Computed values

We ran DFT (r2SCAN) on rocksalt InP in Fm-3m, No. 225 and found that its cell volume per atom is 21 Å^3/atom. Experimentally, InP (F-43m) has a volume of 25.03 Å³/atom (diffraction). We ran hybrid DFT (HSE06) on ZnPt<sub>2</sub>O<sub>5</sub> in Pmn2<sub>1</sub>, No. 31 and found that its cell volume per atom is 11 Å^3/atom. We ran DFT (r2SCAN) on Ac<sub>4</sub>AsS<sub>3</sub> in C2/m, No. 12 and found that its cell volume per atom is 30 Å^3/atom. When (OF<sub>2</sub>)(CF<sub>4</sub>) in P2<sub>1</sub>, No. 4 is calculated with HSE06+D3, the cell volume per atom is 16 Å^3/atom.